Calculated properties

At the DFT-PBEsol level, trigonal NbTaSrBa3O9 (P3m1) (+1% (0001) biaxial strain) shows an E_strained − E_unstrained of 1.596 meV atom⁻¹ and an average in-plane stress (σ_xx + σ_yy)/2 (tensile > 0) of 1.770 GPa.
At the DFT-PBEsol level, MgGa2HfO6 (R3) (+3% uniaxial strain along [0001]) shows a cell volume per atom of 10.7 Å³/atom.
According to DFT-HSE06, hexagonal FeNaH3 (P6_3/mmc) (90° spiral magnetic order) has a magnetic moment per atom of 0.00 μB per atom.
At the DFT-r2SCAN level, CuNiSn8 (C222) shows a volumetric mass density of 7.622 g/cc, a mean distance to the closest neighbouring atom of 2.718 angstrom, a lattice parameter a of 6.308 angstrom, a b of 11.70 angstrom, a c of 6.327 angstrom and a ⟨d⟩ from the Ni site to its 8 NNs of 2.712 angstrom.
According to DFT (LDA), C6H4BrNO (P21) (remark: doubtful: it relaxed to a cell whose proportions differ from the given one's by over 8%) has a ΔE_f of -0.02 eV atom⁻¹.
At the DFT-r2SCAN level, tetragonal Ni5Pt2Fe2Mn (P4/mmm) shows a density of states within about 0.2 eV of the Fermi energy of 0.957 states/eV per atom, a spin polarization ratio near the Fermi energy of -62.81 % and a maximum atom-resolved spin moment of 3.748 μ_B.
At the v2-sregTM level, trigonal W3VS3Se5 (P3m1) shows a density of states within about 0.4 eV of the Fermi energy of 0.193 states/eV per atom, a spin polarization ratio near the Fermi energy of -29.53 % and a maximum atom-resolved spin moment of 0.814 μ_B.
At the PBEsol+SOC level, Eu2O2Se (P-3m1) shows a density of states within about 0.2 eV of the Fermi energy of 1.923 states/eV per atom, a maximum atom-resolved spin moment of 6.063 μ_B and a largest orbital moment magnitude on any atom of 0.922 μ_B.
According to HISS, rhombohedral ScTlF6 (R-3) has a cell volume per atom of 17.7 Å³/atom.
At the DFT-HSE06 level, orthorhombic calcium orthostannate (Pbam) (+3% (001) biaxial strain) shows a cell volume per atom of 13.7 Å³/atom. Experiment gives unstrained Ca2SnO4 (Pbam) a volume of 13.02 Å³/atom (diffraction).
According to DFT (LDA), chalcopyrite copper aluminum diselenide (+3% biaxial (100) strain at constant perpendicular cell length) has an average electron effective mass of 0.10 m_0.
According to DFT-r2SCAN, tetragonal ZnSn3Cd2O6 (P4mm) has an average electron effective mass of 0.35 m_0.
According to AM05, trigonal Mo3TaS7Se (P3m1) has a density of states within about 0.4 eV of the Fermi energy of 0.189 states/eV per atom.
According to DFT-PBEsol, tetragonal ULi4O5 (I4/m) (remark: without LO-TO splitting) has an ω_max(Γ) of 705 1/cm.
At the rVV10 level, triclinic C16H4F6P2S2 (P-1) (remark: doubtful: the cell isn't fully relaxed) shows a ΔE_f of -0.36 eV atom⁻¹.
According to PET-MAD-S 1.6 (machine-learned potential), La4SbTe3 (Cmmm) has an isotropic shear modulus μ (Hill approximation) of 23.30 GPa, a Young's modulus E in the Hill approximation of 61.17 GPa, a Poisson's ratio (Voigt–Reuss–Hill average) of 0.313, a v_L (polycrystal) of 3.643 km/s, a transverse acoustic velocity v_T in polycrystalline form of 1.902 km/s and a Θ_D (elastic) of 195.2 K.